Computed values

According to rVV10, C2H6Cd in P21/c (at 1 GPa) has a volume of 9.5 Å3/atom. In the lab, C2H6Cd (P21/c) at ambient pressure shows a volume of 11.16 Å³/atom (150 K, diffraction).
At the PBEsol+SOC level, the strontium chromium tantalum oxide Sr2CrTaO6 in P4/mbm, No. 127 (collinear AFM, moments changing sign from one (100) plane to the next) shows a largest single-site spin moment (m_max) of 2.507 Bohr magnetons and a maximum magnitude of the site-projected orbital moment of 0.027 Bohr magnetons.
According to r²SCAN0, the cadmium mercury sulfide CdHg2S3 in Cc, No. 9 has a computed bandgap of 1.69 eV.
At the GW (G0W0 from PBEsol) level, Ruddlesden-Popper Sr2TiO4 in I4/mmm, No. 139 (+4.5% [110] uniaxial strain) shows a computed smallest direct gap of 3.907 eV.
At the LAK level, MoSn2O6 in P42/mnm shows a magnetic moment per atom of 0.22 μB/atom.
At the HSE06 hybrid DFT level, the tin molybdenum sulfide SnMoS4 in Cm, No. 8 (using the SnMoSe4 cell parameters) shows a DOS near EF (about ±0.2 eV) of 0.188 states/eV per atom.
According to PET-OMAD-S (machine-learned potential), CaAsP2 in P-1, No. 2 has a lowest zone-center optical phonon frequency (negative if imaginary) of 70.71 1/cm.
According to SevenNet-l3i5 (machine-learned potential), the lutetium zirconium titanium germanide LuZr4TiGe4 in P4/m, No. 83 has a ΔEf of -0.77 eV/atom.